When CaMgRb2F6 (Fm-3m) (-1% uniaxial strain along [001]) is calculated with HSE06@PBE, the computed smallest direct gap is 8.950 eV. We ran PBE+D3(BJ) on SnReS3Se (P3m1) and found that its lattice constant a is 3.446 Å, its lattice constant c is 23.68 Å, its density is 6.550 g/cm³, its mean distance to the nearest neighbour is 2.519 Å, its shortest distance from S to its first shell of neighbours is 2.416 Å and its longest distance from S to its first shell of neighbours is 2.586 Å. We ran PBE+U on VTlMgO4 (Pnma) and found that its largest spin moment on one atom is 0.000 μB. When TiZr3O6Se2 (Pm) (pressurized to 3 GPa) is calculated with GGA-PBE, the computed band gap is 0.87 eV. When W4S5Se3 (P3m1) is calculated with PBE+D3(BJ), the density is 8.570 g/cm³, the mean distance to the nearest neighbour is 2.451 Å, the lattice constant a is 3.199 Å, the lattice constant c is 24.76 Å and the mean distance from the W site to its 6 nearest neighbours is 2.456 Å. We ran optB88-vdW on antifluorite Rb2S (pressurized to 3 GPa) and found that its computed smallest direct gap is 2.737 eV. When ZnGeN2 (R-3m) is calculated with GGA-PBE, the bulk modulus is 195 GPa. When Hf2VC3 (P21/m) is calculated with GGA-PBE, the density of states within about 0.4 eV of the Fermi level is 0.338 states/eV per atom and the energy relative to the P2/m order is -30.72 meV/atom. When Hf6C5 (C2/m) is calculated with GGA-PBE, the volume is 13.6 Å³ per atom. We ran GGA-PBEsol on B1 HfN (-1.2% isotropic strain within the (001) plane) and found that its density of states within about 0.2 eV of the Fermi level is 0.291 states/eV per atom, its mean Fermi velocity is 11.15 10⁵ m/s, its energy relative to the unstrained cell is 7.768 meV/atom and its mean in-plane stress, positive in tension is -9.347 GPa. We ran GGA-PBEsol on AlWZrC (P-6m2) and found that its volume is 14.8 Å³ per atom. When Ge5Si3 (R3m) (under uniaxial strain of +2.25% in the [0001] direction) is calculated with LAK, the volume is 23.0 Å³ per atom. When Hf2PbBaO6 (P4/mmm) is calculated with mBJ (remark: doubtful), the hole mass (harmonic mean over directions) is 1.721 m_e. When Li3KGeO4 (P-1) is calculated with PBE+D3, the computed band gap is 3.71 eV. We ran GGA-PBE on SnGe2S3 (C2/m) and found that its density is 4.549 g/cm³, its mean distance to the nearest neighbour is 2.681 Å, its lattice constant a is 20.50 Å, its lattice constant b is 3.940 Å, its lattice constant c is 6.910 Å and its β of the conventional cell is 109.5 °. We ran SevenNet-0 (machine-learned potential) on AlGaN2 (P3m1) (-1% isotropic strain within the (0001) plane) and found that its volume is 11.0 Å³ per atom. When PtLa2Si6 (Amm2) is calculated with r2SCAN meta-GGA (remark: doubtful: it includes the strain energy of another functional's geometry), the energy of formation is -0.54 eV per atom. We ran GGA-PBE on a sheet of BiTeI and found that its lowest optical phonon at the zone centre (negative if imaginary) is 59.17 cm⁻¹. When W3MoO12 (I4mm) is calculated with HSE06@PBE, the computed band gap is 1.99 eV. We ran r2SCAN meta-GGA on CoLiF4 (P2_1/c) (remark: not the ground state) and found that its net moment is 0.67 μB per atom. When HfO2 (Pca21) (+1% uniaxial strain along [100]) is calculated with GGA-PBE, the longest distance from O to its first shell of neighbours is 2.296 Å and the mean transverse strain is -0.205 %. We ran SevenNet-0 (machine-learned potential) on LiScF4 (R-3m) and found that its bulk modulus is 59 GPa. When Ta2NbN3 (Cm) (+1% biaxial strain in the (001) plane) is calculated with GGA-PBEsol, the longest distance from Ta to its first shell of neighbours is 2.242 Å and the strain normal to the (001) plane is -0.558 %. When NbLa2CaO6 (P2_1/c) is calculated with GGA-PBEsol (remark: doubtful), the density of states within about 0.4 eV of the Fermi level is 0.394 states/eV per atom. We ran GW (G₀W₀@PBE) on YN (F-43m) and found that its computed smallest direct gap is 2.928 eV. Experimentally, YN (Fm-3m) has a smallest direct gap of 1.45 eV (powder, optical absorption edge). We ran r2SCAN meta-GGA on a sheet of MoWVS6 (with the lattice vectors of NbWMoS6) and found that its density of states within about 0.2 eV of the Fermi level is 0.321 states/eV per atom. We ran rev-vdW-DF2 on ZrSSe (C2/m) (with the lattice vectors of SnSSe) and found that its hole mass (harmonic mean over directions) is 0.421 m_e. When Ga3In5Ni4 (P-43m) is calculated with r2SCAN meta-GGA, the computed band gap is 0.00 eV. When PdFeHfSi2 (I-4m2) is calculated with GGA-PBE, the density is 8.991 g/cm³, the mean distance to the nearest neighbour is 2.445 Å, the lattice constant a is 3.845 Å, the lattice constant c is 9.918 Å and the mean distance from the Hf site to its 16 nearest neighbours is 3.044 Å. When Al2Cu4NbTi (Pmm2) is calculated with PET-OMat-S (machine-learned potential), the lowest optical phonon at the zone centre (negative if imaginary) is 104.4 cm⁻¹. When TaAs (Fm-3m) is calculated with SevenNet-l3i5 (machine-learned potential), the volume is 18.0 Å³ per atom. When AlGaIn2P4 (Cm) (-2% isotropic strain within the (001) plane) is calculated with r2SCAN meta-GGA (remark: without LO-TO splitting), the top optical phonon is 446 cm⁻¹.